[GGA-PBEsol] ScPdZn (Cmcm), (100) surface, 4.3 Å film: computed bandgap = 0.0 eV
[GGA-PBEsol] GeSiC2 (R3m): computed bandgap = 1.3 eV
[PET-OMAD-S (machine-learned potential)] Ga4SbAs3 (P-43m): GH = 35.58 GPa, VRH Young's modulus = 89.15 GPa, alloy formation enthalpy from the F-43m parent compounds GaSb and GaAs = 19.46 meV per atom
[GGA-PBE] NbTiCN (R3m): DOS within ~0.2 eV of EF = 0.353 states/eV per atom
[GFN1-xTB (tight binding)] Mo3NbS8 (Imm2), N-for-S substitution (site 4 of 4), doped with 12.5% nitrogen (remark: doubtful: the average over energy may be far from the value at the Fermi level itself, and can even change the other way): DOS within ~0.4 eV of EF = 0.260 states/eV per atom
[r²SCAN] SnGe2S5O (P1): mass density = 3.455 g/cm³, average nearest-neighbor distance ⟨dNN⟩ = 2.095 Å, lattice parameter a = 5.624 Å, b lattice parameter = 6.106 Å, c lattice constant = 6.925 Å, mean interatomic distance between oxygen and its 2 nearest neighbouring atoms = 1.784 Å
[optB88-vdW] osmium diselenide, thin (001)-oriented layer, thickness of about 9 Å, with substitution of the outermost Se by Te: ionization potential (IP) = 4.8 eV
[LDA] diamond cubic Si (Fd-3m), (110) surface, 5.8 Å film, hydrogen-capped: computed minimum direct band gap = 1.372 eV; vs experiment: bulk Si (diamond, Fd-3m): smallest direct gap 3.4 eV (approximate)
[GGA-PBE] PdSe (P63/mmc): DOS within ~0.2 eV of EF = 0.489 states/eV per atom, mean magnitude of the group velocity on the Fermi surface = 4.431 10⁵ m/s
[PBE+D3(BJ)] Janus SnSSe (P3m1), sheet, 4 layers: average nearest-neighbor distance ⟨dNN⟩ = 2.639 Å, height difference Δz between the highest and lowest atoms = 20.90 Å, average layer-to-layer distance = 5.940 Å
[GGA-PBEsol] corundum-type indium sulfide, (0001) face, thickness t = 8.8 Å: average nearest-neighbor distance ⟨dNN⟩ = 2.572 Å, film thickness (nucleus to nucleus) = 6.018 Å, separation of the closest pair of atoms = 2.509 Å
[GGA-PBEsol] Sn2GeSi (R3m) (remark: without LO-TO splitting): maximum zone-center phonon frequency (no LO-TO splitting) = 331 cm-1
[HSE06@PBE] Sn3PbO4 (P4mm), two-dimensional (2D) nanosheet, 2-layer stack (remark: doubtful): EA = 2.5 eV
[r²SCAN] wulfenite (PbMoO4) (I41/a), (001) surface, 12.0 Å film: EA = 4.4 eV
[MACE-MPA-0 (machine-learned potential)] Cd6SSe5 (R3), Cu-for-Cd substitution (site 1 of 4), 1 out of 12: ΔE_sub = 1.1 eV
[PET-OMAD-S (machine-learned potential)] Ti3WC4 (R-3m), Hf-for-Ti substitution (site 2 of 2), 1 out of 12: ΔE_sub = 0.2 eV
[PET-OMAD-S (machine-learned potential)] GaInPAs (R3m), Al-for-Ga substitution, 1 out of 7: ΔE_sub = -0.3 eV
[HSE06@PBE] In2AlP3 (P3m1), (11-20) surface, 4.1 Å film: computed minimum direct band gap = 2.821 eV
[PBE+D3(BJ)] InGaAlAs3 (P3m1), neutral As-on-In antisite, 24-atom cell, from the pure elements (remark: doubtful: it includes the strain energy of another functional's geometry): formation energy E_f = 1.5 eV
[PET-MAD-S 1.6+D3(BJ) (machine-learned potential)] Ba2TiSnO6 (Fm-3m), Pb substituting for Sn, 1 in 4: ΔE_sub = 2.9 eV
[HSE06@PBE] Ga2PAs (R3m), In-for-Ga substitution (next to 4 As), 1 out of 16: computed largest Eg near the Fermi energy = 1.633 eV, computed occupied-unoccupied gap = 1.633 eV; vs experiment: undoped Ga2PAs (alloy, F-43m): band gap 2.0 eV (300 K)
[r²SCAN] Hf3Ge2 (P4/mbm), (100) face, thickness t = 10.6 Å (remark: doubtful: it includes the strain energy of another functional's geometry): surface energy γ = 2.3 J/m^2
[LDA] ScHO2 (Cmc2_1), N-for-O substitution (3-fold site), doped with 6.25% nitrogen: net spin magnetisation per cell = 1 Bohr magnetons
[r²SCAN] magnesium bromide, two-dimensional (2D) nanosheet: EA = 2.8 eV
[r²SCAN+SOC] Hg2Sr3 (P4/mbm), (100) face, thickness t = 13.7 Å: WF = 2.8 eV
[GGA-PBEsol] post-perovskite calcium iridate, N-for-O substitution (5-fold site), 1 out of 18 (remark: doubtful): ΔE_sub = 2.7 eV
[PET-OMAD-S (machine-learned potential)] Al6As3SbP2 (Cm): formation energy per atom = -0.4 eV per atom
[GGA-PBEsol] NiIrGe2 (P2_1/m): formation energy per atom = -0.4 eV per atom
[HSE06@PBE] MoSnO5 (P2_1/m), two-dimensional (2D) nanosheet, 1 monolayer: computed bandgap = 4.3 eV
[GGA-PBEsol] PdSeS (Pca2_1), neutral Pd self-interstitial, relative to the pure elements, supercell of 24 atoms: formation energy E_f = 0.6 eV
[rev-vdW-DF2] Sn2GeSe6 (C2/m): DOS within ~0.2 eV of EF = 0.178 states/eV per atom
[GGA-PBE] NbTa2Hf2C5 (Cm), Zr-for-Ta substitution (site 2 of 2), 1 out of 6 (remark: doubtful: it relaxed to a cell whose proportions differ from the given one's by over 8%): ΔE_sub = -0.6 eV